Simulation summary

double perovskite Ba2MnMoO6
functional: DFT-PBEsol
highest spin moment of any atom: 4.146 Bohr magnetons
lab value: ordered moment = 3.87 μB (for Mn, in a non-collinear model, at 1.5 K, by neutron diffraction, on a powder)

BaPbSn2O6 in Amm2, -3% biaxial strain in the (100) plane
functional: PET-OMat-S (machine-learned potential)
volume: 14 Å³/atom

ordered Mo0.25W0.75 in Ama2
functional: DFT-PBE
volume: 16 Å³/atom

AgCoMnO4 in Pnma
functional: PBE+U
unit cell dimension a: 9.356 angstrom
lattice constant b: 6.784 angstrom
unit-cell edge length c: 5.300 angstrom

ordered WS0.5Se0.5Te in P3m1, +1.5% biaxial strain in the (0001) plane
functional: HSE06@PBE
theoretical bandgap energy: 0.7 eV

Ru2Pt in C2/c
functional: DFT (LDA)
density of states within about 0.2 eV of the Fermi energy: 1.059 states/eV per atom

LiNbNCl in P-6m2, at 9 GPa
functional: DFT-PBEsol
volumetric change: -9.754 %

SiNb2N3 in P-3m1
functional: SCAN
density of states within about 0.4 eV of the Fermi energy: 0.311 states/eV per atom

Ag2ZnGeS4 in I-4, +0.75% biaxial strain in the (001) plane
functional: DFT (LDA)
theoretical bandgap energy: 0.8 eV
lab value: unstrained Ag2ZnGeS4 (phase not stated): band gap = 2.5 eV (powder)

Hf2ZrGeO8 in Pmm2
functional: DFT-r2SCAN
remark: doubtful: it includes the strain energy of another functional's geometry
enthalpy of formation: -3.2 eV per atom

YScAlN3 in Imm2
functional: r²SCAN+rVV10
volume: 12 Å³/atom

PdPtF6 in R-3
functional: HSEsol
theoretical bandgap energy: 0.0 eV

BN in Fmm2, +1.2% biaxial strain in the (010) plane
functional: DFT (LDA)
strain energy per atom: 8.786 meV/atom
average of the two in-plane principal stresses (tension taken as positive): 13.35 GPa

ordered Ge0.5Sn0.5PbC in P3m1
functional: SCAN
remark: doubtful: it includes the strain energy of another functional's geometry
enthalpy of formation: 1.1 eV per atom

LiCaAuAl in F-43m
functional: SevenNet-l3i5 (machine-learned potential)
B0: 51 GPa

ordered Ba0.5Ca0.5TiO3 in P4/mmm, +1.5% biaxial strain in the (001) plane, other dimensions held
functional: rigid-ion Morse (force field)
strain energy per atom: 6.203 meV/atom
average of the two in-plane principal stresses (tension taken as positive): 5.249 GPa

bismuth scandate in R3m
functional: DFT-PBEsol
volume: 14 Å³/atom
lab value: BiScO3 (C2): volume = 13.73 Å³/atom (diffraction)

TaNbC2 in P-6m2
functional: DFT-r2SCAN
total DOS at the Fermi energy: 0.768 states/eV per atom
avg. Fermi velocity vF: 3.827 10⁵ m/s

Be2CoO3F in R-3c
functional: PBE+U
highest spin moment of any atom: 3.000 Bohr magnetons

TiTaVSi6 in P2, -1% biaxial strain in the (001) plane
functional: AM05
theoretical bandgap energy: 0.0 eV

Pb2SnSe3 in P-3m1, at 4 GPa
functional: MACE-MPA-0 (machine-learned potential)
min. optical phonon freq. at Γ (imag. as negative): 51.15 cm⁻¹

TiNbAlC in P-3m1, +1.2% uniaxial strain along [0001]
functional: DFT-r2SCAN
unit cell dimension a: 3.071 angstrom
unit-cell edge length c: 14.03 angstrom
crystal density: 5.211 g/cm^3
average nearest-neighbor distance: 2.334 angstrom
minimum first-shell distance around Ti: 2.115 angstrom
longest Ti bond length in the first coordination shell: 2.115 angstrom

SbMnO3 in I4mm
functional: DFT-r2SCAN
highest spin moment of any atom: 3.516 Bohr magnetons

ordered CuMnP0.5As0.5 in P4mm
functional: DFT (LDA)
density of states within about 0.2 eV of the Fermi energy: 0.390 states/eV per atom
highest spin moment of any atom: 2.523 Bohr magnetons

Nb3Zr2N5 in R-3m
functional: DFT (LDA)
theoretical bandgap energy: 0.0 eV

ordered W0.5Mo0.5Se2 in P-6m2, +1.5% biaxial strain in the (0001) plane
functional: B3PW91
theoretical minimum direct energy gap: 2.144 eV
lab value: unstrained W0.5Mo0.5Se2 (alloy, P63/mmc): smallest direct gap = 1.56 eV (optical absorption at room temperature)

SnSTe in P-3m1
functional: PBE+D3(BJ)
density of states within about 0.2 eV of the Fermi energy: 0.410 states/eV per atom

hexagonal close-packed ruthenium
functional: DFT-PBE
unit cell dimension a: 2.722 angstrom
unit-cell edge length c: 4.290 angstrom
crystal density: 12.20 g/cm^3
average nearest-neighbor distance: 2.659 angstrom
minimum first-shell distance around Ru: 2.659 angstrom
longest Ru bond length in the first coordination shell: 2.722 angstrom
lab value: a = 2.704, c = 4.281 Å (293 K), density = 12.4 g/cm³ (hcp, 298 K)

CaRu2ZrO6 in R32
functional: DFT-PBEsol
volume: 11 Å³/atom

SbInSeTe2 in R3m
functional: PBE+D3(BJ)
enthalpy of formation: -0.3 eV per atom

Pr6Co16Ge6Si in Fm-3m
functional: DFT-PBE
enthalpy of formation: -0.3 eV per atom

CaMg2Sb2 in P-3m1, +1.5% biaxial strain in the (0001) plane, other dimensions held
functional: DFT-PBEsol
average nearest-neighbor distance: 2.953 angstrom
minimum first-shell distance around Mg: 2.875 angstrom
longest Mg bond length in the first coordination shell: 2.920 angstrom